First-principles data

compound; symmetry; theory; remark; result; experimental value
ST12 Ge; -; LDA; -; "G_Hill 52.94 GPa; E_VRH 125.0 GPa; elastic constant C11 166.8 GPa; elastic constant C12 22.69 GPa; elastic constant C13 31.87 GPa"; Ge (Fd-3m): shear modulus = 53.82 GPa (298 K, quasi-isotropic), Young's modulus = 141 GPa (orientation average)
orthorhombic PbSrTi2O6; Amm2; MACE-MPA-0 (machine-learned potential); -; "G_Hill 40.86 GPa; E_VRH 102.0 GPa; Voigt-Reuss-Hill Poisson ratio ν_VRH 0.249; polycrystalline longitudinal elastic wave velocity vl 4.596 km/s; shear sound speed (polycrystalline) 2.658 km/s; ΘD (elastic) 364.7 K"; -
Mn; Im-3m; MACE-MPA-0 (machine-learned potential); not the ground state; "G_Hill 77.23 GPa; E_VRH 189.3 GPa; elastic constant C11 161.3 GPa; elastic constant C12 91.63 GPa; elastic constant C44 130.5 GPa"; "Mn (complex cubic, I-43m): Young's modulus = 191 GPa (polycrystal); Mn (α, I-43m): shear modulus = 79.5 GPa"
tetragonal FeIr2Ni4Ge; P4/mmm; MACE-MPA-0 (machine-learned potential); -; "G_Hill 88.95 GPa; E_VRH 235.2 GPa; elastic constant C11 353.7 GPa; elastic constant C12 139.1 GPa; elastic constant C13 167.5 GPa; elastic constant C33 330.7 GPa"; -
rhombohedral Hf2Ti2C3N; R3m; PET-OMAD-S (machine-learned potential); -; "G_Hill 175.2 GPa; E_VRH 422.2 GPa; elastic constant C11 466.7 GPa; elastic constant C12 119.9 GPa; elastic constant C13 131.9 GPa; elastic constant C33 444.0 GPa"; -
rhombohedral Mg2ZnCu3; R-3m; SevenNet-0 (machine-learned potential); -; "G_Hill 27.60 GPa; E_VRH 74.86 GPa; elastic constant C11 126.0 GPa; elastic constant C12 66.55 GPa; elastic constant C13 64.35 GPa; elastic constant C33 137.8 GPa"; -
W3Pt; Pm-3m; MACE-MPA-0 (machine-learned potential); -; "G_Hill 92.53 GPa; E_VRH 252.2 GPa; elastic constant C11 406.0 GPa; elastic constant C12 256.6 GPa; elastic constant C44 106.8 GPa; Voigt-Reuss-Hill Poisson ratio ν_VRH 0.363"; -
zinc-blende BN; -; r²SCAN; -; "G_Hill 404.2 GPa; E_VRH 902.8 GPa; elastic constant C11 825.7 GPa; elastic constant C12 176.1 GPa; elastic constant C44 467.9 GPa"; shear modulus = 405 GPa (cubic, polycrystal, 298 K), Young's modulus = 890 GPa (cubic), C11 = 820 GPa (cubic (c-BN)), C12 = 190 GPa (cubic (c-BN)), C44 = 480 GPa (cubic)
orthorhombic ordered K0.5Li0.5TaO3; Cmmm; GGA-PBE; -; "G_Hill 105.2 GPa; E_VRH 254.0 GPa; Voigt-Reuss-Hill Poisson ratio ν_VRH 0.207; polycrystalline longitudinal elastic wave velocity vl 6.576 km/s; shear sound speed (polycrystalline) 3.999 km/s"; -
cubic KHgCl3; Pm-3m; LAK; -; "G_Hill 9.35 GPa; E_VRH 25.65 GPa; elastic constant C11 54.14 GPa; elastic constant C12 22.63 GPa; elastic constant C44 6.50 GPa"; -
monoclinic ordered Cd0.5Zn0.5WO4; P2; GGA-PBE; -; "G_Hill 36.48 GPa; E_VRH 98.87 GPa; Voigt-Reuss-Hill Poisson ratio ν_VRH 0.355; polycrystalline longitudinal elastic wave velocity vl 4.639 km/s; shear sound speed (polycrystalline) 2.198 km/s"; -
orthorhombic HfTi2TaO8; Imm2; MACE-MPA-0 (machine-learned potential); -; "G_Hill 82.94 GPa; E_VRH 217.6 GPa; Voigt-Reuss-Hill Poisson ratio ν_VRH 0.311; polycrystalline longitudinal elastic wave velocity vl 6.603 km/s; shear sound speed (polycrystalline) 3.455 km/s; ΘD (elastic) 508.1 K"; -
rhombohedral ordered AlP0.5As0.5; R3m; PET-OMAD-S (machine-learned potential); -; "G_Hill 38.70 GPa; E_VRH 99.20 GPa; elastic constant C11 136.1 GPa; elastic constant C12 50.92 GPa; elastic constant C13 41.27 GPa; elastic constant C33 142.4 GPa"; -
tetragonal LaSc2S4Cl; P4/mmm; PET-MAD-S 1.6 (machine-learned potential); -; "G_Hill 16.43 GPa; E_VRH 44.93 GPa; elastic constant C11 89.36 GPa; elastic constant C12 60.74 GPa; elastic constant C13 34.86 GPa; elastic constant C33 77.26 GPa"; -
monoclinic ordered Sn0.2Si0.8C; Cm; PET-MAD-S 1.6 (machine-learned potential); -; "G_Hill 156.7 GPa; E_VRH 370.6 GPa; Voigt-Reuss-Hill Poisson ratio ν_VRH 0.183; calculated Vickers hardness (empirical relation) 23.66 GPa; polycrystalline longitudinal elastic wave velocity vl 9.745 km/s; shear sound speed (polycrystalline) 6.072 km/s"; -
rhombohedral ScAl3O6; R3; SevenNet-0 (machine-learned potential); -; "G_Hill 106.7 GPa; E_VRH 272.5 GPa; elastic constant C11 368.3 GPa; elastic constant C12 152.6 GPa; elastic constant C13 114.5 GPa; elastic constant C33 335.6 GPa"; -
TiRuPtAl; P4mm; SevenNet-l3i5 (machine-learned potential); -; "G_Hill 51.87 GPa; E_VRH 145.2 GPa; elastic constant C11 266.6 GPa; elastic constant C12 229.2 GPa; elastic constant C13 216.8 GPa; elastic constant C33 314.4 GPa"; -
trigonal ordered Cd0.5Zn0.5Te; P3m1; r²SCAN; -; "G_Hill 18.27 GPa; E_VRH 48.13 GPa; elastic constant C11 67.70 GPa; elastic constant C12 32.85 GPa; elastic constant C13 26.86 GPa"; -
trigonal ordered CuIn0.5Ga0.5O2; P-3m1; RPBE; -; "G_Hill 36.31 GPa; E_VRH 98.66 GPa; elastic constant C11 156.7 GPa; elastic constant C12 70.33 GPa; elastic constant C13 79.46 GPa"; -
modderite (CoAs); -; SevenNet-l3i5 (machine-learned potential); -; "G_Hill 49.67 GPa; E_VRH 134.6 GPa; Voigt-Reuss-Hill Poisson ratio ν_VRH 0.355; polycrystalline longitudinal elastic wave velocity vl 5.168 km/s; shear sound speed (polycrystalline) 2.451 km/s; ΘD (elastic) 345.3 K"; Debye temperature = 397 K (orthorhombic MnP-type, single crystal, calorimetric, heat capacity)
CoPtAl2; P4/mmm; SevenNet-0 (machine-learned potential); -; "G_Hill 35.62 GPa; E_VRH 99.83 GPa; elastic constant C11 180.8 GPa; elastic constant C12 151.5 GPa; elastic constant C13 164.6 GPa; elastic constant C33 218.2 GPa"; -
In2AsSb; P-4m2; GGA-PBEsol; doubtful; "G_Hill 20.94 GPa; E_VRH 54.90 GPa; elastic constant C11 78.21 GPa; elastic constant C12 29.15 GPa; elastic constant C13 38.10 GPa; elastic constant C33 69.11 GPa"; -
body-centered cubic Nb; -; MEAM (force field); -; "G_Hill 31.96 GPa; E_VRH 90.32 GPa; elastic constant C11 243.1 GPa; elastic constant C12 138.2 GPa; elastic constant C44 22.66 GPa"; shear modulus = 37.5 GPa (bcc, polycrystal, 298 K, commercial purity), Young's modulus = 105 GPa (293 K, isotropic aggregate), C11 = 245.5 GPa (single crystal, 298 K), C12 = 135 GPa (single crystal, 300 K), C44 = 28.7 GPa (single crystal, 300 K)
trigonal Cd2Bi2Te5; P-3m1; LDA; -; "G_Hill 11.01 GPa; E_VRH 29.48 GPa; elastic constant C11 50.63 GPa; elastic constant C12 22.07 GPa; elastic constant C13 21.22 GPa; elastic constant C33 44.12 GPa"; -